DFT results

With DFT (PBE), we obtain for CsCuF2 (R-3m) a volume of 18.2 Å³/atom.
Calculations on orthorhombic TiWAl (Fmm2) with DFT (PBEsol) yield a volume of 15.6 Å³/atom.
With r2SCAN meta-GGA, we obtain for orthorhombic hafnium titanate (Pmmm) (+2% (001) biaxial strain) a volume of 11.9 Å³/atom.
Calculations on monoclinic Ge$_{2}$STe (Pm) with CHGNet 0.3.0 (machine-learned potential) yield a volume of 25.4 Å³/atom.
With DFT (PBE), we obtain for orthorhombic titanium orthosilicate (Pmma) a volume of 20.8 Å³/atom.
Calculations on trigonal SnCd$_{2}$Zn$_{3}$O$_{6}$ (P3m1) with PET-OMat-S (machine-learned potential) yield a volume of 14.9 Å³/atom.
Calculations on rhombohedral Hf$_{3}$CN (R$\bar{3}$) with PET-OMat-S (machine-learned potential) yield a volume of 14.4 Å³/atom.
Calculations on hexagonal MoReS$_{2}$Se$_{2}$ (P$\bar{6}$m2) (-1.6% (0001) biaxial strain) with PBE+D3(BJ) yield a volume of 17.6 Å³/atom.
Measurements on AlSb (F-43m) find a volume of 28.86 Å³/atom (diffraction). With DFT (PBE), we obtain for AlSb (P63/mmc) a volume of 24.2 Å³/atom.
With DFT (PBE), we obtain for hexagonal NiPtAl$_{6}$ (P$\bar{6}$m2) a volume of 15.5 Å³/atom.
With revPBE+U, we obtain for tetragonal NaSr$_{2}$LaTi$_{4}$O$_{12}$ (P$\bar{4}$2m) (+0.8% (001) biaxial strain) a volume of 12.4 Å³/atom.
Experimentally, unstrained TiO2 (I41/amd) has a volume of 11.36 Å³/atom (diffraction). With PBEsol+D3(BJ), we obtain for anatase (titania) (+1% (001) biaxial strain) a volume of 11.2 Å³/atom.
As measured, unstrained MoN (P63mc) has a volume of 10.01 Å³/atom (diffraction). Calculations on hexagonal molybdenum mononitride (P6$_{3}$/mmc) (-2% (0001) biaxial strain) with DFT (PBE) yield a volume of 9.8 Å³/atom.
With PET-OMAD-S+D3(BJ) (machine-learned potential), we obtain for trigonal Ga$_{4}$Se$_{3}$S (P3m1) a volume of 22.2 Å³/atom.
With DFT (PBE), we obtain for trigonal Ge$_{2}$Sn (P3m1) a volume of 27.9 Å³/atom.
As measured, LiBO2 (P21/c) has a volume of 9.26 Å³/atom (diffraction). Calculations on monoclinic lithium metaborate with DFT (PBEsol) yield a volume of 9.3 Å³/atom.
Calculations on trigonal GaAlN$_{2}$ (P3m1) (+2% axial strain in the [0001] direction) with SevenNet-l3i5+D3(BJ) (machine-learned potential) yield a volume of 11.1 Å³/atom.
Experimentally, CdS (F-43m) has a volume of 24.81 Å³/atom (diffraction). Calculations on rock-salt cadmium(II) sulfide with CHGNet 0.3.0 (machine-learned potential) yield a volume of 20.8 Å³/atom.
With rev-vdW-DF2, we obtain for trigonal TiMoSeTe$_{3}$ (P3m1) (-4.5% axial strain in the [11$\bar{2}$0] direction) a volume of 24.6 Å³/atom.
With PET-MAD-S 1.6 (machine-learned potential), we obtain for SiSn (P-3m1) a volume of 27.0 Å³/atom.
Calculations on cubic TiMoCo$_{4}$ (F$\bar{4}$3m) with DFT (PBEsol) yield a volume of 11.7 Å³/atom.
Calculations on rhombohedral CdZnSSe (R3m) with PET-OMat-S (machine-learned potential) yield a volume of 24.8 Å³/atom.
Experiment gives NbN (P-6m2) at ambient pressure a volume of 10.44 Å³/atom (diffraction). Calculations on WC-type niobium mononitride (pressure: 10 GPa) with DFT-LDA yield a volume of 10.2 Å³/atom.
When unstrained CoFe (Pm-3m) is measured, the volume is 11.66 Å³/atom (diffraction). With EAM (force field), we obtain for monoclinic CoFe (C2/m) (+1.5% axial strain in the [010] direction) a volume of 11.4 Å³/atom.
Calculations on monoclinic Pb$_{2}$TeSeO$_{6}$ (Pm) (-3% axial strain in the [010] direction) with SevenNet-l3i5 (machine-learned potential) yield a volume of 17.4 Å³/atom.
With DFT (PBEsol), we obtain for HfSi2O6 (C222) (at 2 GPa) a volume of 16.6 Å³/atom.
As measured, unstrained Y2O3 (Ia-3) has a volume of 14.81 Å³/atom (diffraction). Calculations on rhombohedral yttrium(III) oxide (R$\bar{3}$c) (-2.4% (11$\bar{2}$0) biaxial strain) with WC yield a volume of 13.9 Å³/atom.
With r2SCAN meta-GGA, we obtain for monoclinic Ag$_{4}$SeTe (Pc) (pressure: 1.5 GPa) a volume of 21.3 Å³/atom.
With DFT (PBEsol), we obtain for tetragonal BaPbTi$_{2}$O$_{6}$ (P4/mmm) a volume of 12.3 Å³/atom.
With DFT (PBE), we obtain for rhombohedral Pr$_{4}$Fe$_{3}$B$_{6}$ (R$\bar{3}$m) a volume of 14.9 Å³/atom.
With DFT (PBE), we obtain for orthorhombic Ta$_{3}$Hf$_{4}$VSi$_{8}$ (Pmm2) a volume of 16.7 Å³/atom.
When unstrained BaTiO3 (P4mm) is measured, the volume is 12.85 Å³/atom (diffraction). With PW91, we obtain for tetragonal barium titanium oxide (-1% (001) biaxial strain) a volume of 13.2 Å³/atom.